HSE06 run on Au2Pd3Ti (space group Cmmm, no. 65) finished: formation energy from the elements = -0.52 eV/atom
HSE06+D3(BJ) run on Bi2SSeTe (space group Cm, no. 8) finished: Bi2Se2Te–Bi2S2Te mixing energy (R-3m endmembers as reference) = 0.200 meV/atom
r2SCAN+D3(BJ) run on chromium silicon tritelluride (space group R-3, no. 148), +2.4% uniaxial strain along [1-100] (remark: without LO-TO splitting) finished: top zone-centre optical mode = 517 cm^-1 [expt.: unstrained CrSiTe3 (R-3): highest zone-centre phonon = 518.4 cm⁻¹ (single crystal, high-resolution Raman)]
PET-OMat-S (machine-learned potential) run on Cd3MgSe6Zn2 (space group P3m1, no. 156), +1.6% biaxial strain in the (11-20) plane (remark: without LO-TO splitting) finished: top zone-centre optical mode = 286 cm^-1